Hg₂Cd₄S₃Se₃ (P3m1) (on the lattice of Hg2Zn4S3Se3) was studied in r2SCAN meta-GGA, where its CBM effective mass equals 0.08 mₑ.

HfPdCoGa (F4̄3m) was studied in MACE-MPA-0 (machine-learned potential), where its elastic stiffness coefficient c11 equals 169.2 GPa, its elastic stiffness coefficient c12 equals 169.0 GPa and its elastic stiffness coefficient c44 equals 47.20 GPa.

Within r2SCAN+rVV10, Hf2GeAs3 (P-4m2) is found to have a volume per atom of 18.4 Å^3/atom.

Mn2SeTe (Pmmn) (on the lattice of Cd2SeTe) was studied in DFT (PBEsol), where its net magnetization equals 2.42 μB per atom.

Within MS0, CrS (P63/mmc) (remark: not the ground state; doubtful) is found to have a volume per atom of 15.7 Å^3/atom. Measurements on it find a volume of 14.81 Å³/atom (diffraction).

pyrite-type GeN₂ (-1% uniaxial strain along [111]) was studied in HSE06 hybrid DFT, where its volume per atom equals 8.4 Å^3/atom.

Within rev-vdW-DF2, tritin tetroxide (Sn₃O₄) (P2₁/c) (+1.5% uniaxial strain along [001], other dimensions held) is found to have an E(ε) − E(0) of 1.103 meV atom⁻¹ and a uniaxial stress (+ tensile, − compressive) of 1.738 GPa.

MgZn₆Te₇ (R3m) (+0.75% biaxial strain in the (11-20) plane) was studied in r2SCAN meta-GGA, where its CBM effective mass equals 0.12 mₑ.

Within HSE06+BSE, C₆H₁₁NO₅ (P1) is found to have a binding energy of the lowest zero-momentum exciton of 3.157 eV and a BSE refractive index at 589 nm of 1.654.

RbSbF4 (C2) was studied in DSH, where its calculated VBM–CBM gap equals 8.09 eV.

cinnabar-type mercuric selenide (+1.2% shear strain between [11-20] and [1-100]) was studied in optB88-vdW, where its directionally averaged hole effective mass (harmonic mean) equals 2.772 mₑ. Experimentally, unstrained HgSe (zinc blende, F-43m) has a hole mass of 0.78 m_e (single value).

Within HSE06 hybrid DFT, B₄BiAsSb₂ (Amm2) (-1.6% biaxial strain in the (001) plane) is found to have a calculated smallest direct gap of 1.157 eV, a median optical transition energy E_med of 5.682 eV, an E(ε) − E(0) of 6.657 meV atom⁻¹ and an avg. in-plane stress (+ = tension) of -3.917 GPa.

MgSe₂ (Pnnm) was studied in HSE06 hybrid DFT, where its a equals 5.234 angstrom, its cell length b equals 6.464 angstrom, its c equals 4.089 angstrom, its density equals 4.375 g/cm^3 and its mean nearest-neighbour distance equals 2.474 angstrom.

Within DFT (PBEsol), RbInI₄O₁₂ (C2) (+1% biaxial strain in the (001) plane) is found to have a volume per atom of 17.3 Å^3/atom.

Mn6S4SeTe (Cm) (+1.5% uniaxial strain along [001]) was studied in SevenNet-0 (machine-learned potential) (remark: not the ground state), where its volume per atom equals 24.7 Å^3/atom.

ordered GeSe₀.₇₅Te₀.₂₅ (R3m) was studied in PET-MAD-S 1.6 (machine-learned potential), where its formation enthalpy equals 0.04 eV per atom.

AuGaSnSe4 (I-4) was studied in r2SCAN meta-GGA, where its directionally averaged hole effective mass (harmonic mean) equals 0.258 mₑ.

Ba₃Sr₅Mg (Imm2) (-0.75% biaxial strain in the (010) plane) was studied in MS1, where its D(E) averaged from about 0.2 eV below to about 0.2 eV above EF equals 1.051 states/eV per atom.

Within r2SCAN meta-GGA, MnCoPd2Pt8 (I4mm) (remark: doubtful) is found to have a net magnetization of 0.47 μB per atom.

Ca₂Cu₆P₅ (I4/mmm) (-2.4% biaxial strain in the (001) plane) was studied in r2SCAN meta-GGA, where its D(E) averaged from about 0.4 eV below to about 0.4 eV above EF equals 0.190 states/eV per atom, its E(ε) − E(0) equals 10.40 meV atom⁻¹ and its avg. in-plane stress (+ = tension) equals -4.488 GPa.

RbYO₂ (R3̄m) (+3.38% shear strain between [11-20] and [1-100]) was studied in DFT (PBEsol) (remark: doubtful), where its directionally averaged hole effective mass (harmonic mean) equals 1.040 mₑ.

Within HISS+SOC, AlGa₄NP₄ (R3m) is found to have a calculated VBM–CBM gap of 1.37 eV.

MoGe (Pnma) was studied in PET-MAD-S 1.6 (machine-learned potential), where its volume per atom equals 16.1 Å^3/atom.

Within TASK, BaVCl₆ (R3̄) (spins parallel) is found to have a net magnetization of 0.12 μB per atom.